chalcopyrite ZnGeAs₂ | PBEsol | volume: 22.4 Å³/atom [measured: volume 22.40 Å³/atom (diffraction)]
rhombohedral Zr₂VAl₃ in R3̄m, -1.2% [0001] uniaxial strain | HSE06 (remark: doubtful) | volume: 17.7 Å³/atom
TiV in Imma | PBEsol | volume: 14.7 Å³/atom
monoclinic CuNb₃O₈ in C2/c | HSE06 | volume: 11.8 Å³/atom [measured: CuNb3O8 (P21/c): volume 11.67 Å³/atom (diffraction)]
tetragonal Be₂CuScTe₄ in I4̄2m | r2SCAN | volume: 26.4 Å³/atom
rhombohedral Ni₃C, -1% [112̄0] uniaxial strain | HSEsol | volume: 9.2 Å³/atom
orthorhombic YCoAl₂ in Cmcm, +1.5% [100] uniaxial strain | r²SCAN+SOC | volume: 17.7 Å³/atom
tetragonal PbCdSn₂Sb₄ in I4̄, -0.8% equibiaxial strain in (001) | HSE06 | volume: 37.7 Å³/atom
tetragonal zircon BiVO4 in I41/amd, +1.5% biaxial strain in the (001) plane | HISS | volume: 14.4 Å³/atom [measured: unstrained BiVO4 (I41/amd): volume 14.63 Å³/atom (diffraction)]
hexagonal TiN in P6̄m2 | PBEsol | volume: 9.5 Å³/atom [measured: TiN (Fm-3m): volume 9.49 Å³/atom (diffraction)]
rhombohedral Mg₂Zn₂SSe₃ in R3m | r²SCAN+D3(BJ)+SOC | volume: 23.2 Å³/atom
CaInCrF6 in P312 | r2SCAN | volume: 17.5 Å³/atom
CaLaRh2 in Fm-3m | PBEsol | volume: 20.4 Å³/atom
trigonal HfNi₂P₂ in P3̄m1 | vdW-DF3-opt2 | volume: 14.1 Å³/atom
D019 Fe₃Ga in P6₃/mmc, +0.8% [0001] uniaxial strain | HSE06 (remark: doubtful) | volume: 13.1 Å³/atom [measured: unstrained Fe3Ga (Pm-3m): volume 12.45 Å³/atom (diffraction)]
rhombohedral Hf₂V₂W₃ in R3̄m | SevenNet-0 (machine-learned potential) | volume: 16.7 Å³/atom